Simulation summary

formula, symmetry, case, functional, remark, result, measured
monoclinic TaMoS3Te, Pm, "As_S (site 1 of 6), on 1 of 12 sublattice sites", rVV10, -, mean density of states in a window of roughly ±0.4 eV centred on E_F 0.538 states/eV per atom, -
hexagonal SrAuAg, P-6m2, -, rMS-RPBEl, doubtful: it includes the strain energy of another functional's geometry, formation enthalpy -0.51 eV/atom, -
YRu4P2, P42/mnm, "(001) surface, 7.5 Å film", r²SCAN, -, E_vac − E_F 4.22 eV, -
MgBePo2, P-4m2, -, PET-MAD-S 1.6 (machine-learned potential), doubtful: the cell and its end members may not have kept one structure, enthalpy of mixing ΔH_mix from the F-43m end members BePo and MgPo 57.88 meV atom⁻¹, -
BiRhBr6, -, "neutral Vac_Bi in a sheet, 32-atom host supercell", r²SCAN, -, thickness excluding van der Waals radii 2.987 Å; average displacement of first-nearest-neighbor atoms away from the defect site -0.187 Å; maximum change in position of a host atom 0.234 Å, -
BeCdSSe, P3m1, -, r²SCAN+rVV10, -, hole conductivity effective mass (directional harmonic mean) 0.437 mₑ, -
Hf4CuZn3, P4/mmm, "neutral Cu-on-Hf antisite (14-fold site), 32-atom cell, from the pure elements", rev-vdW-DF2, doubtful: it includes the strain energy of another functional's geometry, defect formation energy 0.49 eV, -
B2 cobalt aluminide, Pm-3m, "Pt_Co, on 1 of 16 sublattice sites", DFT-LDA, doubtful: it includes the strain energy of another functional's geometry, substitutional energy -0.26 eV, -
BaH2TeO2F4, Pmn21, "(100) surface, 8.2 Å film", HSE, -, calculated smallest direct gap 6.412 eV, bulk BaH2TeO2F4 (Pmn21): optical gap = 5.9 eV
RbAuTe, P63/mmc, -, HSE03, -, calculated gap between the highest occupied and lowest unoccupied levels 0.000 eV, -
monoclinic Ga2Al3BSb6, Cm, -, MACE-MPA-0 (machine-learned potential), -, formation enthalpy -0.01 eV/atom, -
KTl, -, "slab model of the (11-20) surface, ≈11 Å thick, Tl → Ga substitution at the outermost Tl sites", GGA-PBEsol, -, average nearest-neighbor distance ⟨d_NN⟩ 3.236 Å; thickness excluding van der Waals radii 8.789 Å; first-neighbor distance from a substitutional site to the film's host atoms 2.747 Å, -
diamond cubic tin, -, "Br_Sn, on 1 of 32 sublattice sites", r²SCAN, -, substitutional energy 0.87 eV, -
monoclinic CsNaCuP, P21/m, "Sn_P, on 1 of 8 sublattice sites", r²SCANh, doubtful, calculated largest E_g near the Fermi energy 0.636 eV, -
LuCu2O4, I41/a, -, r²SCAN, -, cell length a 5.577 Å; c 9.509 Å; D_calc 8.221 g cm⁻³; average nearest-neighbor distance ⟨d_NN⟩ 1.940 Å; average distance from Lu to its 8 nearest neighbors 2.336 Å, -
tetragonal ZrMoO4, I41/amd, "(110) facet, 7.0 Å thick", r²SCAN, doubtful: two programs disagree under PBEsol, maximum atom-resolved spin moment 1.340 μB, -
tetragonal WAs, I41md, "(110) facet, 3.5 Å thick", r²SCAN+rVV10, -, E_vac − E_F 4.58 eV, -
trigonal InGaAl2N4, P3m1, "C_N (site 7 of 8), on 1 of 24 sublattice sites", GGA-PBEsol, "doubtful: the moment doesn't fit the electron count, so bands are partly filled on this k-mesh", total spin moment m_s of the cell 0.750 μB; maximum atom-resolved spin moment 0.260 μB, -
tetragonal KCuFCl2, I4/mcm, -, GGA-PBEsol, -, mean density of states in a window of roughly ±0.2 eV centred on E_F 0.228 states/eV per atom, -
Bi, P63/mmc, "(11-20) surface, 10.7 Å film", r²SCAN, doubtful, mean density of states in a window of roughly ±0.2 eV centred on E_F 0.052 states/eV per atom, -
trigonal NaLiTiF6, P312, -, SevenNet-0 (machine-learned potential), -, polycrystalline transverse sound velocity 2.877 km/s; Debye temperature derived from elastic moduli 416.9 K, -
orthorhombic ZrIr6Al5, Cmmm, "(010) facet, 18.8 Å thick", SCAN+rVV10, -, mean density of states in a window of roughly ±0.2 eV centred on E_F 0.436 states/eV per atom, -
orthorhombic Pd2Al, Pnma, "Cd_Al, on 1 of 8 sublattice sites", GGA-PBEsol, -, cell length a 5.403 Å; unit cell dimension b 4.087 Å; c 7.818 Å; mean dopant–neighbour distance over the 10 closest atoms 2.734 Å; change in average atomic volume 1.743 %, -
HfZrNbS6, -, "neutral Hf vacancy in a sheet, 36-atom cell, from the pure elements", MACE-MPA-0 (machine-learned potential), -, defect formation energy 6.27 eV, -